Calculated properties

hexagonal Co2RuNi (space group P-6m2, No. 187) / DFT (PBEsol) (remark: not the ground state) / net magnetic moment 0.9 μB per atom
monoclinic NaFeO2 (space group C2/m, No. 12), (001)-plane biaxial strain: +2%, cell clamped out of plane / PBE+U / net magnetic moment 0.0 μB per atom [experiment: unstrained NaFeO2 (R-3m): saturation moment per atom = 1.25 μB (in a saturating field, pulsed-field magnetization to 25 T)]
rhombohedral Mn2FeTe3 (space group R-3c, No. 167), (0001)-plane biaxial strain: -3% / DFT (PBEsol) / net magnetic moment 1.2 μB per atom
tetragonal VNbO4 (space group I-4m2, No. 119), (100)-plane biaxial strain: +1% / DFT (PBE) / net magnetic moment 0.3 μB per atom
CaCu5-type YCo5, (0001)-plane biaxial strain: +0.75% / DFT (PBE) / net magnetic moment 1.2 μB per atom [experiment: unstrained YCo5 (P6/mmm): saturation moment per atom = 1.333 μB (4 K, saturation magnetisation)]
rhombohedral EuZnTe2 (space group R-3m, No. 166) / DFT (PBE) / net magnetic moment 1.7 μB per atom
trigonal TiMoN2 (space group P3m1, No. 156) / DFT (PBEsol) / net magnetic moment 0.1 μB per atom
orthorhombic NbTi3O8 (space group C222, No. 21) / DFT (PBE) / net magnetic moment 0.0 μB per atom